r²SCAN predicts that Sr2YSbO6 (space group Fm-3m) has a volume of 14.4 Å3/atom.
rigid-ion Morse (force field) gives cubic Sc2O3 (space group Ia-3) a volume of 12.0 Å3/atom. Experiment gives it a volume of 11.89 Å³/atom (296 K, diffraction).
MACE-MPA-0 (machine-learned potential) predicts that AgAl3 (space group P-6m2) has a volume of 16.7 Å3/atom.
LDA gives MoCoSi (space group F-43m) a volume of 13.5 Å3/atom.
GGA-PBEsol gives Ti2W3CN4 (space group P3m1) (-1.5% biaxial strain parallel to (0001)) a volume of 9.7 Å3/atom.
r²SCAN gives WTiS4 (space group Imma) (at p = 15 GPa) a volume of 15.9 Å3/atom.
GFN1-xTB (tight binding) predicts that ZrTi6N7 (space group C2/m) (-1.6% biaxial strain parallel to (001)) has a volume of 9.1 Å3/atom.
PET-MAD-S 1.6 (machine-learned potential) predicts that MoSiC2 (space group R3m) (+2.4% biaxial strain parallel to (10-10)) has a volume of 11.9 Å3/atom.